Simulation summary

[RPBE] monoclinic InSc3O6 in Cm, monoclinic (remark: doubtful: it includes the strain energy of another functional's geometry): formation energy from the elements = -2.8 eV atom⁻¹
[DFT-r2SCAN] BiSbSeTe2, ultrathin sheet: electron affinity χ = 4.3 eV
[DFT-PBEsol] Ag6AsPS6 in R3, +2.4% uniaxial strain along [0001]: directionally averaged hole effective mass (harmonic mean) = 0.521 m0, ΔE vs. the undeformed cell = 0.324 meV/atom, longitudinal stress in uniaxial tension (+) or compression (−) = 0.221 GPa
[SevenNet-l3i5 (machine-learned potential)] MnGeO3 ilmenite, -3.6% uniaxial strain along [0001]: V/N = 11 A^3/atom [expt.: unstrained MnGeO3 (Pbca): volume = 12.07 Å³/atom (diffraction)]
[PET-OMAD-S (machine-learned potential)] tetragonal LiBe2SiGe in P4/nmm, tetragonal: polycrystalline shear modulus in the Voigt-Reuss-Hill approximation = 43.60 GPa, E_VRH = 109.3 GPa, C11 = 126.8 GPa, C12 = 53.63 GPa, C13 = 29.78 GPa, C33 = 189.0 GPa
[DFT-PBE] CdGe4Se2Te3 in I4mm (remark: doubtful): density of states within about 0.2 eV of the Fermi energy = 0.147 states/eV per atom
[DFT-PBE] orthorhombic Fe4Co3Ni in Pmm2, orthorhombic, -1% biaxial strain in the (010) plane: magnetic moment = 1.9 Bohr magnetons per atom
[DFT-r2SCAN] V3Ga in Cmmm: length of lattice vector a = 3.237 Å, lattice parameter b = 3.993 Å, lattice parameter c = 8.420 Å, density = 6.792 g/cc, mean distance to the closest neighbouring atom = 2.570 Å [expt.: V3Ga (A15 (Cr3Si type), Pm-3n): density = 6.6 g/cm³]
[DFT-PBEsol] CuCd2ZnO4 in P3m1: density of states within about 0.2 eV of the Fermi energy = 0.420 states/eV per atom, degree of spin polarisation around EF = -44.38 %, largest atomic spin magnetic moment = 0.326 μB
[rev-vdW-DF2] hexagonal ordered Si0.5Sn0.5 in P6_3mc, hexagonal (remark: without LO-TO splitting): highest phonon wavenumber at q = 0 (without LO–TO splitting) = 335 1/cm
[PBE+U] orthorhombic MgGdEuP2 in Cmc2_1, orthorhombic: length of lattice vector a = 4.129 Å, lattice parameter b = 15.25 Å, lattice parameter c = 7.702 Å
[DFT-PBE] HfPtS4 in P2/m: directionally averaged hole effective mass (harmonic mean) = 0.621 m0